DFT results

ReW3Se7Te (space group P3m1, trigonal) by HSE06+D3(BJ) => incompressibility 68 GPa
Cd3MnTe4 (space group R3m, rhombohedral), spins antiparallel between neighbouring (0001) planes by PBEsol => cell volume per atom 33.2 Å^3/atom
WRu (space group Imma, orthorhombic) by vdW-DF-cx => N(E) within ~0.2 eV of E_F 1.077 states/eV per atom, mean Fermi speed 3.196 10⁵ m/s
M-YTaO4 (space group C2/c) by r2SCAN => energy relative to the P2/c phase 4.43 meV per atom
Tl2BiSbO8 (space group Immm) by r2SCAN => mass density 8.712 g/cc, mean nearest-neighbor separation 2.048 Å, cell length a 6.628 Å, lattice parameter b 6.901 Å, lattice constant c 7.230 Å, ⟨d_NN⟩ (Tl site, 6-fold coordination) 2.236 Å
VS2 (space group P6_3/mmc, hexagonal) by r2SCAN+D3(BJ) => mass density 3.810 g/cc, mean nearest-neighbor separation 2.335 Å, cell length a 3.166 Å, lattice constant c 23.12 Å, ⟨d_NN⟩ (V site, 6-fold coordination) 2.335 Å
TiVCr2N4 (space group Pmm2, orthorhombic), external pressure of 3 GPa by PBEsol (remark: doubtful) => net magnetization 0.41 μB per atom
AlGaS2Te (space group P4_3, tetragonal) by HSE06 => E − E(Pmm2 ordering) -0.066 meV per atom
MoCu3Se4 (space group P-43m, cubic) by HSE06 (remark: doubtful: the cells may be in different spin or electronic states, so their differences needn't come from the stated change) => C11 -135.7 GPa, C12 111.5 GPa
hexagonal Y2O3 (space group P-3m1, trigonal), uniaxially strained by -1.2% along [1-100] by PBEsol => hole effective mass (harmonic mean over directions) 0.868 m_0, energy relative to the unstrained structure 0.582 meV per atom, stress along the uniaxial loading direction (positive for tension) -1.166 GPa
BaNbO3 (space group P63/mmc) by MGGAC => N(E) within ~0.4 eV of E_F 0.211 states/eV per atom
Ti3Nb3Ge2Si (space group P-62m, hexagonal) by r2SCAN => cell volume per atom 16.2 Å^3/atom
AlB2-type CrB2, +2% (0001) biaxial strain by HSEsol (remark: doubtful) => cell volume per atom 8.0 Å^3/atom [observed: unstrained CrB2 (P6/mmm): volume 7.82 Å³/atom (diffraction)]
Ge2Se3 (space group C2/c, monoclinic) by PBEsol => calculated bandgap energy 0.00 eV [observed: Ge2Se3 (amorphous): optical gap 1.8 eV]
Xe (space group Im-3m, cubic) by HSE06+D3 => calculated bandgap energy 7.38 eV [observed: Xe (solid): band gap 9.28 eV (ionization to conduction band bottom)]
NaSnCl3 (space group P1, triclinic), same cell size and shape as AgSnCl3 by DD-r2SCANH => calculated bandgap energy 4.89 eV
C12H12Br4CuN2 (space group P-1, triclinic), external pressure of 2 GPa by HSE06+D3(BJ) => N(E) within ~0.4 eV of E_F 0.067 states/eV per atom
Fe8CoNi (space group P3m1, trigonal) by PBEsol => net magnetization 0.28 μB per atom
PdNiGe2 (space group P2_1/m, monoclinic), external pressure of 6 GPa by LDA => N(E) within ~0.2 eV of E_F 0.329 states/eV per atom
SrBiO3 (space group C2/m, monoclinic) by HSE06+BSE => median ħω of optical transitions 3.579 eV
InGaAl8As4Bi6 (space group Pm, monoclinic) by r2SCAN => heat of formation -0.17 eV atom⁻¹
WTeO6 (space group Cmmm, orthorhombic) by PBEsol => cell volume per atom 14.8 Å^3/atom
Cu6ZnGa (space group P-6m2, hexagonal) by r2SCAN => N(E) within ~0.2 eV of E_F 0.304 states/eV per atom
ZrTiB2 (space group P2_1/c, monoclinic), same cell size and shape as TiVB2 by OFR2 => N(E) within ~0.4 eV of E_F 0.500 states/eV per atom
C10H6Tl2F4N4 (space group C2/m, monoclinic) by r2SCAN+D3(BJ) (remark: doubtful) => cell length a 10.20 Å, lattice parameter b 9.263 Å
CBrN (space group Pmmn), at 1.5 GPa by PBEsol+D3(BJ) => lowest ω_opt(Γ) (< 0 if imaginary) 76.43 1/cm
PbZn2O3 (space group Immm, orthorhombic) by PBEsol => effective mass of electrons 0.92 m_0
Hf3B2N (space group P-3m1, trigonal) by rev-vdW-DF2 => calculated bandgap energy 0.00 eV
MoIr8 (space group I4/mmm, tetragonal) by r2SCAN (remark: doubtful: it includes the strain energy of another functional's geometry) => heat of formation -0.15 eV atom⁻¹
Cd3MgS2Se2 (space group Cmmm, orthorhombic) by HSE06 => calculated direct gap E_g,dir 0.595 eV
Pt3Ti2CuAl6 (space group Cmmm, orthorhombic) by PBEsol => N(E) within ~0.4 eV of E_F 0.488 states/eV per atom
Cd2Zn5S7 (space group R3m, rhombohedral) by r2SCAN => heat of formation -0.90 eV atom⁻¹